orthorhombic Sn2Fe5Si (Cmmm) (uniaxial [010] strain of -1.5%) was studied in DFT (r2SCAN) (remark: not the ground state; doubtful: it relaxed to a cell whose proportions differ from the given one's by over 8%), where its atomic volume equals 14.1 Å³ per atom.
Within GAM, orthorhombic Zr2HfC2 (Immm) is found to have an atomic volume of 15.2 Å³ per atom.
Within TM, rhombohedral SnCuAs (R-3m) (remark: doubtful: it includes the strain energy of another functional's geometry) is found to have a formation energy from the elements of 0.05 eV atom⁻¹.
orthorhombic NiFeB2 (Imma) was studied in DFT (PBEsol), where its formation energy from the elements equals -0.39 eV atom⁻¹.
trigonal Cd2PbSe2Te (P3m1) was studied in hybrid DFT (HSE06), where its calculated direct band gap equals 1.134 eV.
Within SevenNet-l3i5 (machine-learned potential), tetragonal Ga2AuPd (P4/mmm) (remark: doubtful: it relaxed to a cell whose proportions differ from the given one's by over 8%) is found to have an atomic volume of 16.4 Å³ per atom.
tetragonal CuUP2 (P4/nmm) was studied in DFT-LDA, where its total magnetic moment per atom equals 0.46 Bohr magnetons per atom. In the lab, CuUP2 (I4/mmm) shows a net moment of 0.245 μB/atom (by magnetic measurements, on a single crystal).
Within DFT (PBEsol), monoclinic Cu2AgS2O10 (C2/m) (remark: doubtful: a label or description may not fit the structure that was computed) is found to have an atomic volume of 12.2 Å³ per atom.
Within r2SCAN+rVV10, Hf4Te3SeH4I4 (R3m) is found to have a formation energy from the elements of -1.02 eV atom⁻¹.
trigonal ordered Sn0.5Si0.375Ge0.125 (P3m1) ((0001) plane strained biaxially by +1.5%) was studied in PET-OMAD-S (machine-learned potential), where its atomic volume equals 27.8 Å³ per atom.
Within BLYP, tetragonal ZnNa2F4 (I4/mmm) is found to have a calculated direct band gap of 4.874 eV.
Within BEEF-vdW, La2Mo2C3 (C2/m) (on the lattice of Y2Mo2C3) is found to have a near-Fermi-level density of states (DOS, window half-width ≈ 0.2 eV) of 0.459 states/eV per atom.
BaSb3 (P21/c) was studied in r2SCAN+rVV10, where its calculated direct band gap equals 0.885 eV.
tetragonal ZnPtRhTa (I-4m2) was studied in PET-OMat-S (machine-learned potential) (remark: without LO-TO splitting), where its top zone-centre optical mode equals 189 1/cm.
Within DFT (PBEsol), Lu2IrCrO8 (Cmmm) is found to have a total magnetic moment per atom of 0.23 Bohr magnetons per atom.
Within r2SCAN+rVV10, monoclinic Co2V3 (C2/c) is found to have an atomic volume of 11.8 Å³ per atom.